Computed values

Calculations on an ultrathin sheet of NbS$_{2}$Br$_{2}$ (C2/m, No. 12) (2L) with LDA yield a calculated minimum direct band gap of 1.520 eV.
Calculations on a sheet of La2PbI2 (P-3m1) (2 layers) with optB86b-vdW yield a calculated minimum direct band gap of 0.325 eV.
With r²SCAN, we obtain for an ultrathin sheet of GeSbTe (Pnna, No. 52) (2L) a calculated minimum direct band gap of 1.334 eV.
With GGA-PBEsol, we obtain for a (010) slab of Rb$_{2}$AgTaS$_{4}$ (Fddd, No. 70) (slab thickness = 10.1 Å) a calculated minimum direct band gap of 1.699 eV.
Calculations on a (100) slab of TaAsO$_{5}$ (P4/n, No. 85) (slab thickness = 13.3 Å) with r²SCAN+D3(BJ) yield a calculated minimum direct band gap of 3.336 eV.
Calculations on a (001) slab of YAgSe$_{2}$ (P2$_{1}$2$_{1}$2$_{1}$, No. 19) (slab thickness = 6.8 Å) with EV93 yield a calculated minimum direct band gap of 2.676 eV.
Calculations on a (11-20) slab of CsICl$_{6}$ (R-3m, No. 166) (slab thickness = 10.0 Å) with HSE06 yield a calculated minimum direct band gap of 3.117 eV.
In the lab, PbHfO3 (perovskite, Pbam) shows a band gap of 3.4 eV (optical measurement). With HSEsol, we obtain for lead hafnate (PbHfO$_{3}$) (P2$_{1}$/m, No. 11) a calculated minimum direct band gap of 3.853 eV.
With HSE06, we obtain for the (010) surface of Ga3Al2P4Sb (Imm2) (7.9 Å film) a calculated minimum direct band gap of 1.569 eV.
With HSE06, we obtain for a (100) slab of BeCd$_{2}$SeTe$_{2}$ (I-4m2, No. 119) (slab thickness = 6.4 Å) a calculated minimum direct band gap of 2.186 eV.
With HSE06, we obtain for a (010) slab of Sc$_{2}$Zr$_{2}$O$_{7}$ (C2/m, No. 12) (slab thickness = 8.9 Å) a calculated minimum direct band gap of 5.559 eV.
Calculations on a (010) slab of MgAg$_{2}$SiSSe$_{3}$ (Cm, No. 8) (slab thickness = 8.1 Å) with GGA-PBEsol yield a calculated minimum direct band gap of 1.620 eV.